HfMn2 (P63/mmc): calculated and measured properties

Lattice constant c. Experiment gives 8.213 Å (diffraction). Calculations give 8.015 Å with PBEsol and 7.948 Å with LDA.

Formation energy. Measurements give -60.9 kJ/mol, or -0.2104 eV/atom (formation enthalpy, powder, high-temperature direct synthesis calorimetry). Calculations give -0.308 eV/atom with PET-OMat-S (machine-learned potential), -0.311 eV/atom with MACE-MPA-0 (machine-learned potential), -0.274 eV/atom with SevenNet-0 (machine-learned potential), -0.192 eV/atom with r2SCAN, -0.308 eV/atom with LDA and -0.304 eV/atom with PBEsol.

Lattice constant a. Experiment gives 4.995 Å (MgZn2 type, X-ray powder diffraction). Calculations give 4.779 Å with LDA and 4.83 Å with PBEsol.